At the LAK level, siderite (iron carbonate) shows an isotropic shear modulus of 46.2 GPa, an isotropic Young's modulus of 123 GPa, an isotropic Poisson's ratio of 0.331, an elastic constant C11 of 220 GPa, an elastic constant C12 of 114 GPa and an elastic constant C13 of 80.6 GPa. When FeCO3 (R-3c) is measured, the shear modulus is 51 GPa (siderite), the Poisson's ratio is 0.32 (siderite, isotropic polycrystalline average), the C11 is 229 GPa (by Brillouin spectroscopy), the C12 is 112 GPa (by Brillouin spectroscopy) and the C13 is 75 GPa (by Brillouin spectroscopy). When FeCO3 (siderite, R-3c) is measured, the Young's modulus is 125 GPa (film, 298 K, average, polycrystalline corrosion scale grown on carbon steel, Vickers micro-indentation).
At the r2SCAN0 level, PbF2 (space group Fm-3m) shows an isotropic shear modulus of 26.2 GPa, an isotropic Young's modulus of 70.9 GPa, an isotropic Poisson's ratio of 0.351, an elastic constant C11 of 117 GPa, an elastic constant C12 of 60.2 GPa and an elastic constant C13 of 60.2 GPa. In the lab, PbF2 (Fm-3m) shows a shear modulus of 22.43 GPa (fluorite, single crystal, 298 K, Hill average of single-crystal constants, resonance), a Young's modulus of 60.6 GPa (β), a Poisson's ratio of 0.33 (β), a C11 of 88.8 GPa (fluorite, single crystal) and a C12 of 47.2 GPa (fluorite, single crystal).
At the PBE+U level, YIG garnet shows an isotropic shear modulus of 68.2 GPa, an isotropic Young's modulus of 177 GPa, an isotropic Poisson's ratio of 0.298, an elastic constant C11 of 237 GPa, an elastic constant C12 of 101 GPa and an elastic constant C13 of 101 GPa. Measurements on it find a shear modulus of 77.4 GPa (garnet, 298 K, Hill average of single-crystal stiffnesses), a Young's modulus of 200 GPa (garnet), a Poisson's ratio of 0.29, a C11 of 269 GPa (single crystal) and a C12 of 110.6 GPa (garnet, 298 K).
At the BLYP level, CoS2 (space group Pa-3) shows an isotropic shear modulus of 51.6 GPa, an isotropic Young's modulus of 131 GPa, an isotropic Poisson's ratio of 0.274, an elastic constant C11 of 151 GPa, an elastic constant C12 of 70.0 GPa and an elastic constant C13 of 70.0 GPa.
According to GGA-PBE, W5B21 (space group No. 176) has an isotropic shear modulus of 242 GPa, an isotropic Young's modulus of 566 GPa and an isotropic Poisson's ratio of 0.167.
At the GGA-PBE level, B1 potassium iodide shows an isotropic shear modulus of 5.67 GPa, an isotropic Young's modulus of 14.4 GPa, an isotropic Poisson's ratio of 0.273, an elastic constant C11 of 24.2 GPa, an elastic constant C12 of 3.8 GPa and an elastic constant C13 of 3.8 GPa. Experimentally, KI (Fm-3m) has a shear modulus of 6.21 GPa, a Young's modulus of 15.34 GPa (NaCl structure, polycrystal, 298 K, Voigt-Reuss-Hill average of single-crystal constants, from single-crystal elastic constants), a Poisson's ratio of 0.29 (isotropic average of measured elastic constants), a C11 of 27 GPa (NaCl type, single crystal) and a C12 of 4.3 GPa (rocksalt).
At the r2SCAN0 level, NaLiHSiB3O8 (space group No. 14) shows an isotropic shear modulus of 39.2 GPa, an isotropic Young's modulus of 96.3 GPa, an isotropic Poisson's ratio of 0.228, an elastic constant C11 of 129 GPa, an elastic constant C12 of 27.7 GPa and an elastic constant C13 of 10.0 GPa.
At the rev-vdW-DF2 level, zinc-blende cadmium sulfide shows an isotropic shear modulus of 16.2 GPa, an isotropic Young's modulus of 44.3 GPa, an isotropic Poisson's ratio of 0.371, an elastic constant C11 of 68.7 GPa, an elastic constant C12 of 51.3 GPa and an elastic constant C13 of 51.3 GPa. Experiment gives CdS (P63mc) a Young's modulus of 42 GPa and a Poisson's ratio of 0.38. Experiment gives CdS (hexagonal, P63mc) a shear modulus of 15 GPa (293 K, polycrystal average from single-crystal data).
At the BLYP level, rock-salt LaTe (space group Fm-3m) shows an isotropic shear modulus of 19.6 GPa, an isotropic Young's modulus of 51.5 GPa, an isotropic Poisson's ratio of 0.317, an elastic constant C11 of 113 GPa, an elastic constant C12 of 14.0 GPa and an elastic constant C13 of 14.0 GPa.
At the r2SCAN+D3 level, LiLuF4 (space group I41/a) shows an isotropic shear modulus of 35.4 GPa, an isotropic Young's modulus of 94.5 GPa, an isotropic Poisson's ratio of 0.336, an elastic constant C11 of 141 GPa, an elastic constant C12 of 61.6 GPa and an elastic constant C13 of 70.1 GPa.
At the BLYP level, orthorhombic perovskite NaOsO3 shows an isotropic shear modulus of 85.9 GPa, an isotropic Young's modulus of 215 GPa, an isotropic Poisson's ratio of 0.252, an elastic constant C11 of 253 GPa, an elastic constant C12 of 69.5 GPa and an elastic constant C13 of 123 GPa.
According to vdW-DF2, rock-salt potassium fluoride has an isotropic shear modulus of 18.7 GPa, an isotropic Young's modulus of 47.4 GPa, an isotropic Poisson's ratio of 0.269, an elastic constant C11 of 75.7 GPa, an elastic constant C12 of 13.5 GPa and an elastic constant C13 of 13.5 GPa. In the lab, it shows a shear modulus of 16.4 GPa, a Young's modulus of 41 GPa, a Poisson's ratio of 0.275 (NaCl structure, polycrystal, 298 K, Voigt-Reuss-Hill average of single-crystal constants, from single-crystal elastic constants), a C11 of 64.9 GPa (single crystal, 300 K) and a C12 of 14.6 GPa (single crystal, 300 K).
At the HSEsol level, Bi2MnTe4 (space group R-3m) shows an isotropic shear modulus of 19.8 GPa, an isotropic Young's modulus of 49.1 GPa, an isotropic Poisson's ratio of 0.240, an elastic constant C11 of 74.7 GPa, an elastic constant C12 of 23.6 GPa and an elastic constant C13 of 18.7 GPa.
According to RPBE, spinel zinc gallate has an isotropic shear modulus of 73.8 GPa, an isotropic Young's modulus of 191 GPa, an isotropic Poisson's ratio of 0.295, an elastic constant C11 of 216 GPa, an elastic constant C12 of 125 GPa and an elastic constant C13 of 125 GPa. When it is measured, the Young's modulus is 227 GPa (polycrystal).
According to revPBE, PbFeO(BO3) (space group No. 62) has an isotropic shear modulus of 24.1 GPa, an isotropic Young's modulus of 60.7 GPa, an isotropic Poisson's ratio of 0.259, an elastic constant C11 of 32.1 GPa, an elastic constant C12 of 27.0 GPa and an elastic constant C13 of 40.7 GPa.
According to BEEF-vdW, chalcopyrite CuGaTe2 (space group I-42d) has an isotropic shear modulus of 22.4 GPa, an isotropic Young's modulus of 57.1 GPa, an isotropic Poisson's ratio of 0.276, an elastic constant C11 of 61.7 GPa, an elastic constant C12 of 32.9 GPa and an elastic constant C13 of 32.8 GPa. As measured, CuGaTe2 (I-42d) has a Young's modulus of 60.4 GPa (chalcopyrite, ultrasound).
At the r2SCAN+D3 level, EuIrGe3 (space group No. 107) shows an isotropic shear modulus of 49.9 GPa, an isotropic Young's modulus of 130 GPa, an isotropic Poisson's ratio of 0.298, an elastic constant C11 of 183 GPa, an elastic constant C12 of 54.3 GPa and an elastic constant C13 of 76.7 GPa.
According to revPBE, rock-salt SrSe (space group Fm-3m) has an isotropic shear modulus of 25.5 GPa, an isotropic Young's modulus of 62.4 GPa, an isotropic Poisson's ratio of 0.224, an elastic constant C11 of 82.9 GPa, an elastic constant C12 of 15.1 GPa and an elastic constant C13 of 15.1 GPa.
At the B3LYP level, α-quartz-type gallium arsenate shows an isotropic shear modulus of 24.4 GPa, an isotropic Young's modulus of 59.0 GPa, an isotropic Poisson's ratio of 0.212, an elastic constant C11 of 55.6 GPa, an elastic constant C12 of 17.5 GPa and an elastic constant C13 of 21.2 GPa. As measured, it has a C11 of 59.32 GPa (single crystal, Brillouin spectroscopy) and a C12 of 21.1 GPa (single crystal, Brillouin spectroscopy).
According to revPBE, cubic strontium fluoride has an isotropic shear modulus of 29.0 GPa, an isotropic Young's modulus of 74.2 GPa, an isotropic Poisson's ratio of 0.281, an elastic constant C11 of 107 GPa, an elastic constant C12 of 31.6 GPa and an elastic constant C13 of 31.6 GPa. Experiment gives it a shear modulus of 35 GPa (cubic, 293 K, polycrystal average from single-crystal data), a Young's modulus of 90 GPa (cubic, polycrystal, 293 K), a Poisson's ratio of 0.29 (cubic, polycrystal, 293 K), a C11 of 123.5 GPa (fluorite, single crystal, 300 K, ultrasonic) and a C12 of 45 GPa (cubic, single crystal, 298 K).
According to SCAN, rhodochrosite (MnCO3) (space group R-3c) has an isotropic shear modulus of 48.8 GPa, an isotropic Young's modulus of 128 GPa, an isotropic Poisson's ratio of 0.314, an elastic constant C11 of 227 GPa, an elastic constant C12 of 96.0 GPa and an elastic constant C13 of 77.0 GPa. Measurements on MnCO3 (R-3c) find a C11 of 224 GPa (Brillouin scattering), a C12 of 93 GPa (Brillouin scattering) and a C13 of 76 GPa (Brillouin scattering).
According to rVV10, triclinic CuWO4 (space group P-1) has an isotropic shear modulus of 51.5 GPa, an isotropic Young's modulus of 133 GPa, an isotropic Poisson's ratio of 0.295, an elastic constant C11 of 170 GPa, an elastic constant C12 of 99.9 GPa and an elastic constant C13 of 96.7 GPa.
According to revPBE+D3, smithsonite (zinc carbonate) has an isotropic shear modulus of 52.5 GPa, an isotropic Young's modulus of 138 GPa, an isotropic Poisson's ratio of 0.314, an elastic constant C11 of 245 GPa, an elastic constant C12 of 113 GPa and an elastic constant C13 of 76.2 GPa.
According to RPBE, hafnium tin carbide MAX phase has an isotropic shear modulus of 81.4 GPa, an isotropic Young's modulus of 202 GPa, an isotropic Poisson's ratio of 0.240, an elastic constant C11 of 230 GPa, an elastic constant C12 of 56.3 GPa and an elastic constant C13 of 93.1 GPa. In the lab, Hf2SnC (P63/mmc) shows a Young's modulus of 237 GPa (211 MAX phase).